Computed values

DFT (LDA) run on FeNa2Se2 [No. 72], neutral iron self-interstitial, 30-atom cell, from the pure elements (remark: not the ground state; doubtful: it includes the strain energy of another functional's geometry) finished: defect formation enthalpy ΔHf = 2.38 eV
DFT-PBEsol run on Rh6MnCr5 [No. 65] (remark: not the ground state; doubtful) finished: longitudinal sound velocity vl (polycrystalline) = 6.222 km s⁻¹, shear sound speed (polycrystalline) = 3.717 km s⁻¹, Debye temperature (elastic) = 525.8 K
r2SCAN+rVV10 run on In3Te4 [No. 166], bromine-for-tellurium substitution (3-fold site), 1 in 16 (remark: doubtful) finished: density of states N(E) averaged over approximately EF ± 0.4 eV = 0.232 states/eV per atom
PBEsol+U run on Ag2PdCoF6 [P-1] finished: net magnetization = 0.30 Bohr magnetons per atom
PBEsol+DMFT run on Fe2Rh6B [Fm-3m] finished: maximum dynamically screened moment of a d shell in the paramagnetic state = 2.930 μ_B, largest equal-time local magnetic moment of any d shell = 3.087 μ_B
SevenNet-l3i5 (machine-learned potential) run on AgKCl3 [No. 15] (remark: doubtful: it relaxed to a cell whose proportions differ from the given one's by over 8%) finished: formation enthalpy = -1.06 eV/atom
DFT-r2SCAN run on SnAgNi2 [No. 40] finished: unit-cell parameter a = 4.409 Å, cell length b = 9.719 Å, c = 5.424 Å, theoretical density = 9.829 g/cm³, ⟨dNN⟩ = 2.601 Å, shortest interatomic contact = 2.595 Å
DFT-r2SCAN run on Ga2IrZr5 [No. 139] finished: density of states N(E) averaged over approximately EF ± 0.4 eV = 0.803 states/eV per atom
DFT-HSE06 run on Pt2Ca5 [No. 2] finished: density of states N(E) averaged over approximately EF ± 0.4 eV = 0.442 states/eV per atom
DFT-PBEsol run on Sr3Ca15Bi2Te16 [P1], close pair (remark: doubtful) finished: binding energy Eb of the defect pair (negative for attraction) = -0.652 eV
N12 run on FeRh3Al2 [P4/mmm], (101) surface, 8.4 Å film finished: density of states N(E) averaged over approximately EF ± 0.2 eV = 0.648 states/eV per atom, spin polarisation of the electronic states near the Fermi level = -52.27 %, maximum local spin moment = 3.046 μ_B
DFT-r2SCAN run on Mo3W [No. 223], neutral hydrogen interstitial defect, 32-atom cell finished: max. displacement of host atoms = 0.067 Å
DFT-PBEsol run on Mg3Hg2Se5 [I-4m2], (100) surface, 8.5 Å film finished: surface formation energy = 0.36 J/m^2
DFT (LDA) run on D019 InTi3 [No. 194], bismuth-for-indium substitution, 1 in 6 finished: density of states N(E) averaged over approximately EF ± 0.4 eV = 1.293 states/eV per atom
DFT-PBEsol run on W8Cr [I4/mmm], neutral Cr-on-W antisite (14-fold site), 27-atom cell finished: density of states N(E) averaged over approximately EF ± 0.4 eV = 0.598 states/eV per atom
DFT-r2SCAN run on CaSrO4 [No. 12] (remark: doubtful: it relaxed to a cell whose proportions differ from the given one's by over 8%) finished: calculated energy band gap = 2.92 eV
PBEsol+D3 run on (11-20) CsO3Br surface [No. 160], 12.9 Å film finished: calculated lowest direct band-gap energy E_dir = 4.493 eV
r2SCAN+rVV10 run on WTe2 [Pmn21], sheet, 2 layers finished: density of states N(E) averaged over approximately EF ± 0.2 eV = 0.147 states/eV per atom
r2SCAN+rVV10 run on 1T-niobium disulfide finished: unit-cell parameter a = 3.375 Å, c = 5.918 Å; vs observed: NbS2 (P-3m1): a = 3.42, c = 5.938 Å (film, 293 K, synchrotron powder XRD)
HSE12s run on Al8FeMn7 [No. 139], close pair finished: density of states N(E) averaged over approximately EF ± 0.4 eV = 0.282 states/eV per atom, spin polarisation of the electronic states near the Fermi level = -43.04 %, total spin moment ms of the cell = 53.65 μ_B, maximum local spin moment = 3.877 μ_B
DFT-HSE06 run on SnSiO4 [No. 65], bromine-for-oxygen substitution (3-fold site), 1 in 16 finished: calculated widest band gap in the vicinity of the Fermi level = 1.939 eV, calculated energy separation between the highest filled and lowest empty states = 0.000 eV
DFT-HSE06 run on Bi2S2Se, neutral selenium vacancy in a sheet, 35-atom cell finished: ionization energy = 5.71 eV
PBEsol+DMFT run on PdTiZr [No. 107] finished: calculated energy band gap = 0.00 eV
r2SCAN+rVV10 run on Al8CoRu7 [No. 65], neutral cobalt-on-ruthenium antisite (site 1 of 4), 32-atom cell finished: density of states N(E) averaged over approximately EF ± 0.4 eV = 0.686 states/eV per atom